GeSi<sub>2</sub> (space group C2/m), under biaxial strain of -1.5% in the (001) plane; PBEsol; longest distance from Ge to its first shell of neighbours 2.408 Å; strain normal to the (001) plane 0.712 %
Pt3Pd2Ni2 (space group R3m); PBE; density of states within about 0.2 eV of the Fermi level 1.606 states/eV per atom; spin polarisation near the Fermi level -46.33 %; largest spin moment on one atom 0.896 μB
ZrAs2 (space group Pnma), +4.5% biaxial strain in the (100) plane; PET-OMAD-S (machine-learned potential); energy relative to the unstrained cell 47.68 meV/atom; mean in-plane stress, positive in tension 8.458 GPa
LaFe<sub>4</sub>P<sub>12</sub> (space group Im-3), +2.25% equibiaxial strain in (001), other strain components zero; LDA; energy relative to the unstrained cell 18.11 meV/atom; mean in-plane stress, positive in tension 8.956 GPa
SnPbSi2Ge4 (space group I-4), +2% biaxial strain in the (001) plane; PET-OMat-S (machine-learned potential); energy relative to the unstrained cell 5.662 meV/atom; mean in-plane stress, positive in tension 1.702 GPa
MgZnO<sub>2</sub> (space group P4mm), +0.75% uniaxial strain parallel to [001]; PBEsol; lattice constant a 2.997 Å; lattice constant c 12.81 Å; density 5.270 g/cm³; mean distance to the nearest neighbour 2.116 Å; shortest distance from Mg to its first shell of neighbours 2.111 Å; longest distance from Mg to its first shell of neighbours 2.134 Å
CsLiH<sub>4</sub>SO<sub>5</sub> (space group Cm), under biaxial strain of -1.5% in the (001) plane; PBE; lattice constant a 11.96 Å; lattice constant b 5.663 Å; lattice constant c 4.843 Å; density 2.714 g/cm³; mean distance to the nearest neighbour 1.434 Å; shortest distance from Li to its first shell of neighbours 1.946 Å; vs measured: CsLiH4SO5 (Cm): a = 11.927, b = 5.67, c = 4.828 Å (diffraction structure determination, on the paper's own axes)
NbWReS<sub>6</sub>, sheet, both in-plane lattice constants changed by +1.2%; r²SCAN; hole mass (harmonic mean over directions) 3.516 m_e; energy relative to the unstrained cell 4.355 meV/atom; mean in-plane stress, positive in tension 2.030 N/m